First-principles data

Within LDA+SOC, tantalum(III) nitride (P6_3/mmc, hexagonal) (remark: doubtful) is found to have a mean Fermi velocity ⟨v_F⟩ of 4.428 10⁵ m/s. Ti2SiGe (P-6m2) (-0.8% biaxial strain in the (0001) plane) was studied in DFT (PBEsol), where its mean Fermi velocity ⟨v_F⟩ equals 2.958 10⁵ m/s, its strain energy per atom equals 0.872 meV atom⁻¹ and its avg. in-plane stress (+ = tension) equals -0.736 GPa. MgSi3 (P-6m2, hexagonal) was studied in SCAN (remark: doubtful), where its mean Fermi velocity ⟨v_F⟩ equals 12.31 10⁵ m/s. PbTiCSn (P3m1, trigonal) was studied in SCAN (remark: doubtful), where its mean Fermi velocity ⟨v_F⟩ equals 2.852 10⁵ m/s. HfMoN2 (P-3m1, trigonal) was studied in PW91, where its mean Fermi velocity ⟨v_F⟩ equals 3.923 10⁵ m/s. L12 AuCu3 (Pm-3m, cubic) was studied in DFT (PBE) (remark: doubtful), where its mean Fermi velocity ⟨v_F⟩ equals 8.376 10⁵ m/s. B2 W0.5Mo0.5 was studied in r2SCAN meta-GGA (remark: doubtful), where its mean Fermi velocity ⟨v_F⟩ equals 6.010 10⁵ m/s. LiCo2Sn (Fm-3m, cubic) (using the LiPd2Sn cell parameters) was studied in DFT-LDA, where its mean Fermi velocity ⟨v_F⟩ equals 2.228 10⁵ m/s and its maximum spin magnetic moment on a single atom equals 0.000 μ_B. molybdenum mononitride (I4/mmm, tetragonal) was studied in optB86b-vdW, where its mean Fermi velocity ⟨v_F⟩ equals 4.870 10⁵ m/s. L11 NiCu (R-3m) was studied in DFT (PBEsol), where its mean Fermi velocity ⟨v_F⟩ equals 3.476 10⁵ m/s. zirconium(III) nitride (P6_3/mmc, hexagonal) (ε_biax = -1.5% in the (11-20) plane, all other strains zero) was studied in DFT-LDA (remark: doubtful), where its mean Fermi velocity ⟨v_F⟩ equals 5.005 10⁵ m/s. AgAu2 (Immm, orthorhombic) ((001) plane strained biaxially by -4.5%) was studied in TPSS (remark: doubtful), where its mean Fermi velocity ⟨v_F⟩ equals 11.89 10⁵ m/s. Pt2CuAl (P4/mmm, tetragonal) (+2.4% [001] uniaxial strain) was studied in DFT-LDA (remark: doubtful), where its mean Fermi velocity ⟨v_F⟩ equals 5.623 10⁵ m/s. Within DFT (PBE), dhcp aluminium (remark: doubtful) is found to have a mean Fermi velocity ⟨v_F⟩ of 13.03 10⁵ m/s. elemental selenium (Pbam, orthorhombic) was studied in DFT-LDA (remark: doubtful), where its mean Fermi velocity ⟨v_F⟩ equals 11.53 10⁵ m/s. Within DFT (PBEsol), MnCoPtNi (Pmmm, orthorhombic) (ε_biax = +3% in the (001) plane, all other strains zero) is found to have a mean Fermi velocity ⟨v_F⟩ of 2.726 10⁵ m/s and a maximum spin magnetic moment on a single atom of 3.187 μ_B. Within r²SCAN+rVV10, zirconium(I) bromide (R-3m, rhombohedral) ((0001) plane strained biaxially by +0.8%) is found to have a mean Fermi velocity ⟨v_F⟩ of 1.736 10⁵ m/s. TiVMnFe (P4mm, tetragonal) was studied in WC, where its mean Fermi velocity ⟨v_F⟩ equals 3.597 10⁵ m/s. hcp rhenium (P6_3/mmc, hexagonal) (+0.8% [1-100] uniaxial strain) was studied in DFT-LDA (remark: doubtful), where its mean Fermi velocity ⟨v_F⟩ equals 4.960 10⁵ m/s. Within DFT (PBE), CuBiS2 (P3m1, trigonal) (remark: doubtful) is found to have a mean Fermi velocity ⟨v_F⟩ of 3.850 10⁵ m/s. Within DFT (PBE), CrFeSeTe (P3m1, trigonal) is found to have a mean Fermi velocity ⟨v_F⟩ of 3.124 10⁵ m/s and a maximum spin magnetic moment on a single atom of 2.908 μ_B. PdCrO2 (R-3m, rhombohedral) was studied in DFT (PBE) (remark: not the ground state), where its mean Fermi velocity ⟨v_F⟩ equals 2.986 10⁵ m/s and its maximum spin magnetic moment on a single atom equals 2.753 μ_B. Experiment gives it an ordered moment of 2.2 μB (for Cr, at 2 K, by neutron diffraction, on a single crystal). SbSe3 (P4/mmm, tetragonal) (+3.6% shear, axes [001] and [100]) was studied in DFT (PBEsol) (remark: doubtful), where its mean Fermi velocity ⟨v_F⟩ equals 10.55 10⁵ m/s. Within DFT (PBE), hcp wolfram (remark: doubtful) is found to have a mean Fermi velocity ⟨v_F⟩ of 5.099 10⁵ m/s. Within PBE+D3(BJ), PtSTe (R3m, rhombohedral) is found to have a mean Fermi velocity ⟨v_F⟩ of 3.377 10⁵ m/s. Within DFT (PBEsol), MnTe (P63/mmc) (+1.2% biaxial strain in the (0001) plane) is found to have a mean Fermi velocity ⟨v_F⟩ of 3.260 10⁵ m/s, a maximum spin magnetic moment on a single atom of 3.621 μ_B, a strain energy per atom of 0.845 meV atom⁻¹ and an avg. in-plane stress (+ = tension) of 0.833 GPa. In the lab, MnTe (P63/mmc) shows an ordered moment of 4.62 μB (for Mn, at 2 K, by neutron diffraction, on a single crystal). Within DFT (PBE), WC-type vanadium(III) nitride is found to have a mean Fermi velocity ⟨v_F⟩ of 2.518 10⁵ m/s. PdSe (P63/mmc) was studied in r2SCAN meta-GGA, where its mean Fermi velocity ⟨v_F⟩ equals 4.503 10⁵ m/s. Within LAK, cubic terbium dihydride ((111) plane strained biaxially by -2.25%) (remark: not the ground state) is found to have a mean Fermi velocity ⟨v_F⟩ of 6.175 10⁵ m/s, a spin polarisation near the Fermi level of -21.86 % and a maximum spin magnetic moment on a single atom of 5.860 μ_B. In experiments on unstrained TbH2 (Fm-3m), the ordered moment is 7.6 μB (for Tb, 4.6 K, neutron diffraction). Within DFT (PBEsol), SnBiBr (P3m1, trigonal) is found to have a mean Fermi velocity ⟨v_F⟩ of 3.648 10⁵ m/s. ZnInAl (P4mm, tetragonal) was studied in r2SCAN meta-GGA (remark: doubtful), where its mean Fermi velocity ⟨v_F⟩ equals 10.14 10⁵ m/s. TaTiIr2 (P4/mmm, tetragonal) was studied in DFT (PBE) (remark: doubtful), where its mean Fermi velocity ⟨v_F⟩ equals 4.056 10⁵ m/s.